According to DFT (r2SCAN), PtSi64 in R-3m has an elongation of the Wulff polyhedron of 1.054, a flatness of the equilibrium crystal shape of 1, a surface energy weighted by Wulff facet area fractions of 1.47 J/m2, a nanoparticle formation energy (size 5 nm) of 0.247 eV atom⁻¹ and a sphericity Ψ of the equilibrium particle shape of 0.96.

According to the study of a defect (r²SCAN+rVV10, against HSE06's band edges), Sb incorporated on the Sn sublattice in Ag2CdSnSe2S2 in C2 has a defect formation energy for a midgap Fermi level, minimized over the allowed atomic chemical potentials of 0.65 eV.

At the RPA on RPBE's orbitals, for r²SCAN's lowest face level, HfNiAu in I4mm shows a surface energy in the random phase approximation of 1.92 J/m2.

According to GW (G₀W₀@r²SCAN), tetradymite-type Sb2Te2Se in R-3m (start: r²SCAN) has a theoretical bandgap of 0.42 eV. In the lab, it shows a band gap of 0.34 eV (296 K, optical transmission).

According to DFT (r2SCAN), YZr2Ru3 in P4/mmm has a net magnetization of 0.00 μ_B/atom.

According to an optimally tuned hybrid (PBE-based, with a spin-orbit correction), Hg2ZnS3 in Cmc2_1 has a min. direct gap minus Eg (optimally tuned hybrid DFT) of 0.00 eV.

At the DFT (r2SCAN) level, Bi7MnGa16S32 in I4 shows a V/N of 24.6 Å³ per atom.

At the r²SCAN+rVV10 level, Ca3Mg4Sn4 in Immm shows a shear elastic modulus of 32 GPa and a Young's modulus of elasticity of 78 GPa.

According to r²SCAN+rVV10, RbK2BiSe3 in P213 has a net magnetization of 0.00 μ_B/atom.

According to DFT-PBEsol, the (111) surface of Hf3Zn3N in Fd-3m has an E_surf of 2.03 J/m2.

According to DFT (r2SCAN), åkermanite-type Ba2MnGe2O7 has an elongation of the Wulff polyhedron of 1, a flatness of the equilibrium crystal shape of 1.272, a Wulff area ratio A_{hkl}/A_total for the dominant form of 39 %, a surface energy weighted by Wulff facet area fractions of 0.87 J/m2, a nanoparticle formation energy (size 5 nm) of -2.307 eV atom⁻¹ and a sphericity Ψ of the equilibrium particle shape of 0.95.

At the DFT (r2SCAN) level, the (311) surface of TaNbV2Ni2 in Amm2 (no spin) shows an E_surf of 2.84 J/m2.

At the hybrid DFT (HSE06) level, TiSnO3 in I4/m shows a theoretical Eg (direct) of 2.32 eV.

At the rev-vdW-DF2 level, SiAs2Te4 in R-3m shows a V/N of 26.9 Å³ per atom.

According to r²SCAN+rVV10, Hf2N in P42/mnm has a net magnetization of 0.00 μ_B/atom.

At the DFT (r2SCAN) level, the (001) surface of Zr2TiRh3 in Immm shows a WF of 3.86 eV.